| Compound | Symmetry | Case | Method | Result | lab value |
|---|---|---|---|---|---|
| Mn$_4$Co$_8$Ga$_3$Si | R$\bar{3}$m, rhombohedral | - | PBE | cell length a 4.024 Å; c-axis lattice parameter 39.45 Å | - |
| CsGeBr2I | Amm2 | - | r2SCAN | cell length a 5.905 Å; b-axis lattice constant 8.044 Å; c-axis lattice parameter 8.208 Å; ρ 4.193 g/cm³; average nearest-neighbour interatomic distance 2.907 Å | - |
| ZrCl4 | P2/c | -2% uniaxial strain along [100] | PBE+D3(BJ) | cell length a 6.198 Å; b-axis lattice constant 7.462 Å; c-axis lattice parameter 6.190 Å; ρ 2.828 g/cm³; average nearest-neighbour interatomic distance 2.394 Å; shortest Cl nearest-neighbour distance 2.325 Å | ZrCl4 (P2/c): a = 6.361, b = 7.407, c = 6.256 Å (X-ray diffraction, on the paper's own axes); unstrained ZrCl4 (P2/c): density 2.8 g/cm³ (specific gravity) |
| WMoS$_4$ | P$\bar{6}$m2, hexagonal | - | PBE+D3(BJ) | cell length a 3.151 Å; c-axis lattice parameter 12.10 Å; ρ 6.512 g/cm³; average nearest-neighbour interatomic distance 2.403 Å; shortest S nearest-neighbour distance 2.399 Å; maximum distance from S to its first-shell neighbors 2.407 Å | - |
| MgAl$_2$ZrO$_6$ | R32, rhombohedral | P = 4.5 GPa | PBE | cell length a 5.116 Å; c-axis lattice parameter 12.51 Å; ρ 4.664 g/cm³; average nearest-neighbour interatomic distance 1.910 Å; shortest O nearest-neighbour distance 1.875 Å; maximum distance from O to its first-shell neighbors 2.011 Å | - |
| PbSb2Te4 | - | sheet | PBEsol | cell length a 4.306 Å; average nearest-neighbour interatomic distance 3.056 Å; thickness between the outermost atoms 11.11 Å | - |
| InAlAsSb | Pmm2 | +1.2% biaxial strain in the (001) plane | PBE | cell length a 4.397 Å; b-axis lattice constant 4.440 Å; c-axis lattice parameter 6.108 Å; ρ 4.713 g/cm³; average nearest-neighbour interatomic distance 2.624 Å; shortest As nearest-neighbour distance 2.558 Å | - |
| In$_2$NP | Pmc2$_1$, orthorhombic | +1% strain applied along the [100] axis | PBEsol | cell length a 3.868 Å; b-axis lattice constant 6.619 Å; c-axis lattice parameter 6.254 Å; ρ 5.696 g/cm³; average nearest-neighbour interatomic distance 2.269 Å; shortest In nearest-neighbour distance 2.173 Å | - |
| NaMn$_2$InTe$_4$ | I$\bar{4}$2m, tetragonal | - | PBE | cell length a 6.607 Å; c-axis lattice parameter 12.62 Å; ρ 4.569 g/cm³; average nearest-neighbour interatomic distance 2.772 Å | - |
| MnFe$_4$Co$_3$ | Pm, monoclinic | -0.5% strain applied along the [001] axis | PBEsol | cell length a 4.863 Å; b-axis lattice constant 3.978 Å; c-axis lattice parameter 4.848 Å; ρ 8.544 g/cm³; average nearest-neighbour interatomic distance 2.420 Å; shortest Mn nearest-neighbour distance 2.417 Å | - |
| LaNiAsO | P4/nmm, tetragonal | P = 4 GPa | PBEsol | cell length a 4.042 Å; c-axis lattice parameter 7.939 Å; ρ 7.389 g/cm³; average nearest-neighbour interatomic distance 2.328 Å; average nearest-neighbor distance at the 4-coordinate Ni site 2.312 Å | LaNiAsO (P4/nmm) at ambient pressure: a = 4.123, c = 8.188 Å (powder, X-ray diffraction) |
| Mg$_3$ZnS$_4$ | C2/m, monoclinic | (010) plane strained biaxially by -1.2% | r2SCAN | cell length a 11.95 Å; b-axis lattice constant 3.676 Å; c-axis lattice parameter 6.251 Å; ρ 3.272 g/cm³; average nearest-neighbour interatomic distance 2.543 Å; shortest Zn nearest-neighbour distance 2.533 Å | - |
| BiAsO$_4$ | I4$_1$/a, tetragonal | (001) plane strained biaxially by -2% | PBE | cell length a 5.056 Å; c-axis lattice parameter 12.14 Å; ρ 7.448 g/cm³; average nearest-neighbour interatomic distance 1.839 Å; shortest Bi nearest-neighbour distance 2.396 Å; maximum distance from Bi to its first-shell neighbors 2.557 Å | unstrained BiAsO4 (tetrarooseveltite, scheelite type, I41/a): a = 5.085, c = 11.69 Å, density 7.64 g/cm³ (from X-ray cell) |
| Sc3GaAl2N6 | Amm2 | - | r2SCAN | cell length a 4.433 Å; b-axis lattice constant 3.464 Å; c-axis lattice parameter 18.55 Å; ρ 3.994 g/cm³; average nearest-neighbour interatomic distance 1.974 Å; shortest Sc nearest-neighbour distance 2.049 Å | - |
| WMo$_3$S$_5$Se$_3$ | Cm, monoclinic | - | PBE+D3(BJ) | cell length a 25.31 Å; b-axis lattice constant 3.198 Å; c-axis lattice parameter 5.535 Å; ρ 6.601 g/cm³; average nearest-neighbour interatomic distance 2.432 Å; conventional-cell β 102.6 ° | - |
| fluorite TiO$_2$ | - | P = 6 GPa | PBEsol | cell length a 4.752 Å; ρ 4.944 g/cm³; average nearest-neighbour interatomic distance 2.058 Å; average nearest-neighbor distance at the 8-coordinate Ti site 2.058 Å | TiO2 (rutile, P42/mnm) at ambient pressure: density 4.2 g/cm³ (specific gravity) |
| MgCdZn$_4$O$_6$ | Cm, monoclinic | - | PBE | cell length a 17.50 Å; b-axis lattice constant 3.338 Å; c-axis lattice parameter 5.362 Å; ρ 5.240 g/cm³; average nearest-neighbour interatomic distance 2.010 Å; conventional-cell β 90.29 ° | - |
| ReWMo$_2$O$_{12}$ | I4mm, tetragonal | -1.2% strain applied along the [001] axis | PBEsol | cell length a 7.533 Å; c-axis lattice parameter 7.675 Å; ρ 5.749 g/cm³; average nearest-neighbour interatomic distance 1.825 Å; shortest O nearest-neighbour distance 1.751 Å; maximum distance from O to its first-shell neighbors 1.913 Å | - |
| Sr2GaAl2Ge | Pmm2 | - | PBEsol | cell length a 4.348 Å; b-axis lattice constant 4.703 Å; c-axis lattice parameter 7.509 Å; ρ 4.018 g/cm³; average nearest-neighbour interatomic distance 2.806 Å; shortest Al nearest-neighbour distance 2.488 Å | - |
| Zr4C3N | R-3m | - | PBEsol | cell length a 3.286 Å; c-axis lattice parameter 32.12 Å; ρ 6.883 g/cm³; average nearest-neighbour interatomic distance 2.299 Å; shortest C nearest-neighbour distance 2.278 Å; maximum distance from C to its first-shell neighbors 2.359 Å | - |
| DyFe₂CoGa₂ | P6/mmm | - | PBE | cell length a 8.854 Å; c-axis lattice parameter 4.074 Å | - |
| MoNbN2 | P3m1 | at 10 GPa | r2SCAN | cell length a 3.046 Å; ρ 7.465 g/cm³; average nearest-neighbour interatomic distance 1.942 Å; average nearest-neighbor distance at the 4-coordinate Mo site 2.011 Å | - |
| KPb$_2$PCl$_2$ | P$\bar{6}$m2, hexagonal | P = 2 GPa | PBEsol | cell length a 4.026 Å; c-axis lattice parameter 11.42 Å; ρ 5.750 g/cm³; average nearest-neighbour interatomic distance 2.942 Å; shortest Cl nearest-neighbour distance 3.010 Å; maximum distance from Cl to its first-shell neighbors 3.140 Å | - |
| Cr$_2$SeTe | Amm2, orthorhombic | (100) plane strained biaxially by -2.25% | PBEsol | cell length a 6.204 Å; b-axis lattice constant 3.794 Å; c-axis lattice parameter 6.431 Å; ρ 6.814 g/cm³; average nearest-neighbour interatomic distance 2.614 Å; shortest Cr nearest-neighbour distance 2.571 Å | - |
| TiSn$_2$S$_3$Se$_3$ | P3m1, trigonal | (0001) plane strained biaxially by -1.6% | r²SCAN+D3(BJ) | cell length a 3.597 Å; c-axis lattice parameter 18.26 Å; ρ 5.019 g/cm³; average nearest-neighbour interatomic distance 2.567 Å; shortest Ti nearest-neighbour distance 2.561 Å; maximum distance from Ti to its first-shell neighbors 2.562 Å | - |
| NiAs-type MoN | - | - | PBE | cell length a 2.862 Å; c-axis lattice parameter 5.685 Å; ρ 9.057 g/cm³; average nearest-neighbour interatomic distance 2.179 Å; shortest Mo nearest-neighbour distance 2.179 Å; maximum distance from Mo to its first-shell neighbors 2.179 Å | MoN (hexagonal): density 9.2 g/cm³ (298 K) |
| Co5B3O9F | Cm | - | PBE+U | cell length a 7.649 Å; b-axis lattice constant 15.58 Å; c-axis lattice parameter 3.127 Å; conventional-cell β 99.90 ° | - |
| GeBiSbTe₄ | - | two-dimensional structure | PBEsol | cell length a 4.222 Å; average nearest-neighbour interatomic distance 2.967 Å; thickness between the outermost atoms 11.01 Å | - |
| Tm$_5$V$_{21}$B$_4$ | P6/mmm, hexagonal | - | PBE | cell length a 5.432 Å; c-axis lattice parameter 17.91 Å | - |
| CdZnTe2 | Cm | -3% biaxial strain in the (001) plane | r2SCAN | cell length a 16.07 Å; b-axis lattice constant 4.324 Å; c-axis lattice parameter 7.873 Å; ρ 5.836 g/cm³; average nearest-neighbour interatomic distance 2.677 Å; shortest Cd nearest-neighbour distance 2.780 Å | - |
| CdZnS$_2$ | Pm, monoclinic | (001) plane strained biaxially by -0.75% | PBEsol | cell length a 6.808 Å; b-axis lattice constant 3.910 Å; c-axis lattice parameter 13.24 Å; ρ 4.625 g/cm³; average nearest-neighbour interatomic distance 2.375 Å; shortest Cd nearest-neighbour distance 2.465 Å | - |
| NaSbSeTe | - | 2D sheet, uniaxial ε = +1.2% along the shortest lattice translation | PBEsol | cell length a 4.278 Å; b-axis lattice constant 4.237 Å; average nearest-neighbour interatomic distance 2.752 Å; thickness between the outermost atoms 9.524 Å; shortest Na nearest-neighbour distance 3.010 Å; maximum distance from Na to its first-shell neighbors 3.271 Å | - |